orthorhombic Li6Cd5 (space group Ibam, #72), wavelength: 633, thickness: 10
functional: PBEsol, for the best-conducting or the mean polarisation
lowest plasmon energy for the most conductive or the average polarisation: 7.97 eV

rhombohedral ZnCrF6 (space group R-3, #148)
functional: DFT-PBEsol
net magnetization: 0.25 μ_B/atom

Heusler ScCo2Sn
functional: DFT (r2SCAN)
net magnetization: 0.00 μ_B/atom
lab value: saturation moment per atom 0.255 μB (at 4.2 or 5 K)

trigonal YGeI (space group P-3m1, #164)
functional: r²SCAN+rVV10
density: 5.43 g/cm^3
decomposition energy (negative if stable): 85 meV atom⁻¹
cohesive energy (E_coh): 4.41 eV per atom
Fermi-level density of states: 0.33 per eV per atom

VGaAl2 (space group I4/mmm)
functional: DFT (r2SCAN)
atomic volume: 14.4 Å^3/atom

orthorhombic KLiO (space group Cmce, #64)
functional: DFT (r2SCAN)
E_form: -1.37 eV per atom

monoclinic HgCdCr2O8 (space group C2/m, #12)
functional: r²SCAN+rVV10
atomic volume: 14.3 Å^3/atom

tetragonal YMgSn (space group I4/mmm, #139)
functional: DFT (r2SCAN)
density: 5.01 g/cm^3
decomposition energy (negative if stable): -65 meV atom⁻¹
Fermi-level density of states: 0.33 per eV per atom

Sr3GeO (space group Pnma)
functional: hybrid DFT (HSE06)
calculated energy band gap: 0.79 eV

orthorhombic KInCl2F2 (space group Cmcm, #63)
functional: DFT (r2SCAN)
density: 3.13 g/cm^3
decomposition energy (negative if stable): 4 meV atom⁻¹
cohesive energy (E_coh): 3.60 eV per atom

orthorhombic strontium fluoroberyllate (SrBeF4) (space group Pna2_1, #33), temperature: 300
functional: Boltzmann equation in r²SCAN
avg. lattice thermal conductivity (LTC) at room temperature with the r2SCAN meta-GGA: 1.14 W/m-K
worst-direction phonon thermal conductivity kph at room temperature (Boltzmann transport, r2SCAN): 1.08 W/m-K
κL anisotropy (max/min) at room temperature from the r²SCAN phonon BTE: 1.12
average phonon linewidth-to-frequency ratio at room temperature from the Boltzmann transport equation with r2SCAN: 5.9 %
wave-like tunneling fraction of the lattice thermal conductivity at room temperature from the Boltzmann transport equation with r2SCAN: 43 %

CaSnH (space group P4/nmm)
functional: anisotropic Eliashberg theory in PBEsol
critical temperature within the anisotropic Migdal–Eliashberg formalism: 0.6 K

Tl3Cu2Te6 (space group I4/mmm)
functional: r²SCAN+rVV10
density: 7.53 g/cm^3
cohesive energy (E_coh): 2.91 eV per atom
Fermi-level density of states: 0.482 per eV per atom

YScAl2C2O2 (space group R-3m)
functional: DFT (r2SCAN)
remark: without LO-TO splitting
highest-frequency Γ mode without LO–TO splitting: 762 1/cm

cubic Ti2Rh6B (space group Fm-3m, #225)
functional: DFT-PBEsol
phonon-limited TCR at room temperature: 0.37 % per K

monoclinic La3Th5P8 (space group C2/m, #12)
functional: DFT (r2SCAN)
E_form: -1.79 eV per atom

cubic Tc3Sb7 (space group Im-3m, #229)
functional: DFT (r2SCAN)
calculated energy band gap: 0.00 eV

rhombohedral (H3O)GeCl3 (space group R3, #146)
functional: r²SCAN+D4
density: 1.99 g/cm^3
decomposition energy (negative if stable): 27 meV atom⁻¹

trigonal Ru2BeO (space group P3m1, #156)
functional: time-dependent r²SCAN
main EELS peak energy (TDDFT): 30.1 eV

SrHg2IF (space group P4/nmm)
functional: r²SCAN+rVV10
E_form: -1.86 eV per atom

rhombohedral Lu2CBr2 (space group R-3m, #166)
functional: r²SCAN+rVV10
electron DOS mass: 2.19 m_e
smallest principal value of the conduction-band effective mass tensor: 0.34 m_e
maximum directional electron effective mass: 11.25 m_e
energy separation to the next conduction band at the CBM: 3.60 eV
hole density-of-states effective mass: 3.15 m_e
minimum eigenvalue of the hole effective-mass tensor: 1.07 m_e

cubic yttrium platinum antimonide (YPtSb) (space group F-43m, #216)
functional: hybrid DFT (HSE06)
atomic volume: 23.6 Å^3/atom
lab value: volume 23.05 Å³/atom (diffraction)

cubic Hf2NbZn (space group Fm-3m, #225)
functional: a learned potential, at 300 K with vibrations, on a structure that the potential relaxed and DFT didn't
vibrationally corrected equilibrium volume at room temperature (machine learning interatomic potential): 19.04 Å^3/atom

orthorhombic BiScMoO6 (space group Pca2_1, #29)
functional: DFT (r2SCAN)
E_form: -2.40 eV per atom